Simulation summary

PET-MAD-S 1.6 (machine-learned potential) run on TiNbN₂ (space group P4/mmm, #123), +1.5% (001) biaxial strain finished: atomic volume = 10.4 A^3/atom
DFT (LDA) run on CoPt₄Ni₃ (space group P4mm, #99) finished: net magnetization = 0.58 μB/atom
MACE-MPA-0 (machine-learned potential) run on TaTiRu₂ (space group P4/mmm, #123), strained +1.5% in shear between [110] and [001] finished: energy relative to the unstrained structure = 0.731 meV atom⁻¹, shear stress τ = 1.032 GPa
DFT-PBE run on ordered Mg₀.₅Zn₀.₅Se (space group R-3m, #166), under uniaxial strain of -1% in the [0001] direction (remark: without LO-TO splitting) finished: ω_max(Γ) = 261 1/cm
DFT-PBEsol run on HfMoO₅ (space group C2/m, #12), under uniaxial strain of -2.4% in the [100] direction finished: energy relative to the unstrained structure = 3.387 meV atom⁻¹, uniaxial stress (tension positive) = -2.219 GPa
DFT-PBE run on ordered BaZr₀.₅Ti₀.₅O₃ (space group P4/mmm, #123) (remark: doubtful) finished: effective mass of electrons = 0.67 m₀
DFT (LDA) run on Pb₃SnSe₄ (space group P4/mmm, #123) finished: E_f = -0.48 eV atom⁻¹
DFT-PBEsol run on ThSbS (space group P4/nmm, #129) finished: electronic DOS in a window of about ±0.2 eV centered on the Fermi energy = 0.452 states/eV per atom, Hill-averaged shear modulus GH = 49.28 GPa, Hill-averaged Young's modulus = 125.8 GPa, elastic stiffness coefficient c11 = 145.4 GPa, elastic stiffness coefficient c12 = 93.13 GPa, elastic stiffness coefficient c13 = 47.00 GPa
MS2 run on LaYTi₂O₆ (space group P4/mmm, #123) (remark: doubtful: it includes the strain energy of another functional's geometry) finished: E_f = -3.27 eV atom⁻¹
DFT-PBEsol run on ordered In₀.₅Ga₀.₅AlO₃ (space group R3, #146), under uniaxial strain of +3% in the [11-20] direction (remark: doubtful) finished: hole eff. mass (directional harmonic avg.) = 1.624 m₀
PET-OMAD-S (machine-learned potential) run on tetragonal BaTiO₃ finished: atomic volume = 12.7 A^3/atom [measured: volume = 12.85 Å³/atom (diffraction)]
GFN1-xTB (tight binding) run on GaAl2As3 (space group P3m1) finished: Hill-averaged shear modulus GH = 28.54 GPa, Hill-averaged Young's modulus = 74.44 GPa, Poisson's ratio from the Hill-averaged bulk and shear moduli = 0.304, empirical Vickers hardness estimate = 4.310 GPa, speed of sound (longitudinal, polycrystalline) = 4.857 km s⁻¹, transverse sound velocity vt of the polycrystalline aggregate = 2.577 km s⁻¹